Q: What does DFT (PBE) give for La3NbO7 (space group Cmcm) (-4.5% uniaxial strain along [100])?
A: The cell volume per atom is 15.0 Å^3/atom.
As measured, unstrained La3NbO7 (Cmcm) has a volume of 15.01 Å³/atom (diffraction).

Q: What does PET-OMat-S (machine-learned potential) give for cubic Mn₃Ga (space group Pm3̄n) (+0.5% strain applied along the [111] axis)?
A: The cell volume per atom is 11.6 Å^3/atom.

Task: estimate the rigid-ion Morse (force field) result for orthorhombic ordered Ge₀.₇₅Si₀.₂₅O₂ (space group Immm) (-1.2% strain applied along the [100] axis).
Answer: cell volume per atom 9.1 Å^3/atom

Q: What does r2SCAN meta-GGA give for ScInCd2Al2O8 (space group Pm) (at 3 GPa)?
A: The cell volume per atom is 11.8 Å^3/atom.

Q: What does DFT-LDA give for monoclinic Bi₂Sb₂Se₃Te₃ (space group Cm)?
A: The cell volume per atom is 29.1 Å^3/atom.

Task: estimate the DFT (PBE) result for hexagonal La₂SSe₂ (space group P6̄m2) ((101̄0) plane strained biaxially by -0.5%).
Answer: cell volume per atom 34.9 Å^3/atom

Q: What does Stillinger-Weber (force field) give for orthorhombic Cd₂Zn₆SeS₅Te₂ (space group Cmm2) ((001) plane strained biaxially by +1%)?
A: The cell volume per atom is 23.9 Å^3/atom.

Q: What does r2SCAN meta-GGA give for InBAsSb (space group Pm)?
A: The cell volume per atom is 23.1 Å^3/atom.

Q: What does DFT (PBEsol) give for Sr2CaF6 (space group Immm) (+2.4% biaxial strain in the (001) plane)?
A: The cell volume per atom is 15.4 Å^3/atom.

Q: What does GFN1-xTB (tight binding) give for monoclinic NbWMo₂S₈ (space group Cm) (-1.2% strain applied along the [010] axis)?
A: The cell volume per atom is 16.8 Å^3/atom.

Q: What does DFT (PBE) give for trigonal CrTiMoN₃ (space group P3m1)?
A: The cell volume per atom is 9.5 Å^3/atom.

Task: estimate the PBE+D3(BJ) result for hexagonal TaWSe₄ (space group P6̄m2).
Answer: cell volume per atom 20.5 Å^3/atom

Q: What does PBE+U give for monoclinic Na₅FeGe₂O₈ (space group C2)?
A: The cell volume per atom is 15.0 Å^3/atom.

Task: estimate the MACE-MPA-0 (machine-learned potential) result for hexagonal SnZnO₂ (space group P6̄m2).
Answer: cell volume per atom 15.1 Å^3/atom

Task: estimate the rev-vdW-DF2 result for cubic GeSe₂ (space group Pa3̄).
Answer: cell volume per atom 25.2 Å^3/atom

Task: estimate the DFT (PBEsol) result for trigonal Ga₂AlSbAs₂ (space group P3m1).
Answer: cell volume per atom 24.8 Å^3/atom